Calculated properties

TiO2 (titanium dioxide) (P4_2/mnm, no. 136), in the SnO2 lattice by GW (G0W0 from PBE) → calculated bandgap energy 2.6 eV; vs measured: unstrained TiO2 (rutile, P42/mnm): band gap = 3.05 eV (approximate)
LiBaBi (P-62m, no. 189), uniaxially strained by -1% along [0001] by HSE06@PBE → calculated bandgap energy 1.0 eV
Cd3TeS2 (Cmc21), +1.2% uniaxial strain along [100] by HSE06@PBE → calculated bandgap energy 1.7 eV
NaBiTi2O6 (R3), at 4 GPa by HSEsol → calculated bandgap energy 3.8 eV; vs measured: Na0.5Bi0.5TiO3 (alloy, R3c) at ambient pressure: optical gap = 3.03 eV (ceramic, UV-visible)
PbZrNAs (P3m1, no. 156), under 4 GPa pressure by DFT-LDA → calculated bandgap energy 0.0 eV
WHf4C5 (R-3m) by DFT (PBE) → calculated bandgap energy 0.0 eV
ordered Sn0.5Ge0.5Se0.5Te0.5 (Pm, no. 6) by rev-vdW-DF2 → calculated bandgap energy 0.4 eV
LuPdIn (P-62m) by optB88-vdW → calculated bandgap energy 0.0 eV
CrN (chromium nitride) (Fm-3m, no. 225), in the NbN lattice by PW91 → calculated bandgap energy 0.0 eV
Mn2Ir4HgGe (R-3m, no. 166) by DFT (r2SCAN) → calculated bandgap energy 0.0 eV
Tl3VSe4 (I-43m, no. 217) by GW (G0W0 from PBE) → calculated bandgap energy 2.5 eV
GaAl2P3 (Cm, no. 8) by DFT (r2SCAN) → calculated bandgap energy 2.0 eV
wurtzite GaN (P63mc), -1% uniaxial strain along [1-100] by PBE0@PBE → calculated bandgap energy 3.8 eV; vs measured: unstrained GaN (wurtzite, P63mc): band gap = 3.4 eV (at Γ)
SrPdZnGe2 (I-4m2), +3% uniaxial strain along [100] by SCAN → calculated bandgap energy 0.0 eV
ordered GaP0.5As0.25Sb0.25 (Pmm2, no. 25), -1% equibiaxial strain in (100) by r2SCAN0 → calculated bandgap energy 2.1 eV
KInSe2 (I-42d, no. 122) by DFT (PBEsol) → calculated bandgap energy 1.3 eV; vs measured: KInSe2 (C2/c): band gap = 2.71 eV (film, UV/visible spectroscopy)
La2YScO6 (Amm2, no. 38), under 5 GPa pressure by hybrid DFT (HSE06) → calculated bandgap energy 4.9 eV
In5AlN6 (Cm, no. 8), uniaxially strained by +2.25% along [100] by DFT (PBEsol) (remark: doubtful: the gap is so narrow that the bands may be crossed or inverted) → calculated bandgap energy 0.1 eV
NaNO2 (sodium nitrite) (Imm2, no. 44) by GW (G0W0 from PBE) → calculated bandgap energy 6.6 eV; vs measured: optical gap = 3.14 eV (293.15 K, optical absorption edge)
ZrS2 (zirconium disulfide), atomically thin sheet by GFN1-xTB (tight binding) → calculated bandgap energy 1.1 eV
GeSiCSn (P3m1, no. 156) by DFT (PBE) → calculated bandgap energy 0.0 eV
ordered LiCl0.75Br0.25 (C2/m, no. 12) by GW (G0W0 from PBE) → calculated bandgap energy 8.1 eV
rutile zinc fluoride (P4_2/mnm, no. 136) by HSE03 → calculated bandgap energy 5.8 eV; vs measured: band gap = 7.0 eV
ScCoGa5 (P4/mmm) by WC → calculated bandgap energy 0.0 eV
3R-MoS2 (R3m), -3% biaxial strain in the (0001) plane, other dimensions held by HSE06@PBE → calculated bandgap energy 1.3 eV
Fe3Co2Ni (P-3m1) by rSCAN → calculated bandgap energy 0.0 eV
LaYAl2O6 (I-42m, no. 121), uniaxially strained by -1.6% along [100] by DFT (r2SCAN) → calculated bandgap energy 4.1 eV
ordered PbHf0.5Ti0.5O3 (I4/m, no. 87) by r2SCAN0 → calculated bandgap energy 4.6 eV
ordered Mg0.25Cd0.25Zn0.5S (Amm2, no. 38), +3.6% biaxial strain parallel to (010), zero out-of-plane strain by HSE06@PBE → calculated bandgap energy 2.6 eV
HfGeSi2O8 (Cmm2, no. 35) by GW (G0W0 from PBEsol) → calculated bandgap energy 4.9 eV
CdZnS2 (R3m), -2.4% uniaxial strain along [0001] by HSE06@PBE → calculated bandgap energy 2.4 eV
K3SbCl6 (Fm-3m) by DFT (PBEsol) → calculated bandgap energy 3.3 eV